DFT results

AM05 gives tetragonal barium tungstate a volume of 16.9 Å³ per atom.
vdW-DF3-opt1 gives PtB (platinum monoboride) (No. 194) a volume of 10.9 Å³ per atom. Measurements on it find a volume of 9.91 Å³/atom (diffraction).
hybrid DFT (HSE06) gives ilmenite-type sodium niobate a volume of 12.9 Å³ per atom. Measurements on NaNbO3 (R-3) find a volume of 12.83 Å³/atom (diffraction).
DFT (PBEsol) gives CdAu2Zn (No. 123) a volume of 16.9 Å³ per atom.
r²SCAN-L gives Mg6LaZr (No. 123) a volume of 23.6 Å³ per atom.
vdW-DF-C09 predicts that NbIn2 (No. 123) has a volume of 21.4 Å³ per atom.
PET-OMat-S (machine-learned potential) gives TaPdGe (No. 187) a volume of 16.1 Å³ per atom.
r²SCAN+D4 predicts that Ba2MgF6 (No. 164) has a volume of 14.2 Å³ per atom.
DFT (PBEsol) gives Sr3CaSiGeO8 (No. 5) a volume of 14.9 Å³ per atom.
OFR2 gives TiRhAl2 (No. 99) a volume of 14.6 Å³ per atom.
DFT (PBEsol) gives KLa2NbO6 (No. 12) (-2% biaxial strain parallel to (001)) a volume of 15.1 Å³ per atom.
MACE-MPA-0+D3(BJ) (machine-learned potential) predicts that YHBrI (No. 186) has a volume of 24.2 Å³ per atom.
DFT (PBEsol) gives CaInO2Cl (C2/m) a volume of 18.0 Å³ per atom.
DFT (PBEsol) predicts that ScIr3Al2 (P4/mmm) has a volume of 14.3 Å³ per atom.
PET-OMAD-S (machine-learned potential) predicts that PbGeSi2O8 (No. 71) has a volume of 9.7 Å³ per atom.
PBEsol+U predicts that CoB2O4 (cobalt metaborate) (No. 15) (remark: not the ground state) has a volume of 7.6 Å³ per atom.
DFT (r2SCAN) gives Ga6AsSb5 (No. 156) a volume of 27.8 Å³ per atom.
DFT (LDA) predicts that SrCaPCl (P3m1) has a volume of 29.0 Å³ per atom.
TPSSh gives InBr (indium(I) bromide) (No. 63) a volume of 32.2 Å³ per atom. Experiment gives it a volume of 32.67 Å³/atom (diffraction).
hybrid DFT (HSE06) gives TiZr2MoN4 (No. 156) (remark: doubtful) a volume of 11.0 Å³ per atom.
r²SCAN+D3(BJ) predicts that Be2SeS (No. 74) has a volume of 17.2 Å³ per atom.
DFT (r2SCAN) predicts that hexagonal lithium phosphide has a volume of 14.5 Å³ per atom. As measured, it has a volume of 14.63 Å³/atom (167 K, diffraction).
DFT (LDA) gives HfSeTe (No. 156) (+1% biaxial strain parallel to (0001)) a volume of 25.7 Å³ per atom.
r²SCAN+D3(BJ) predicts that Rb2NaRhBr6 (No. 164) has a volume of 31.6 Å³ per atom.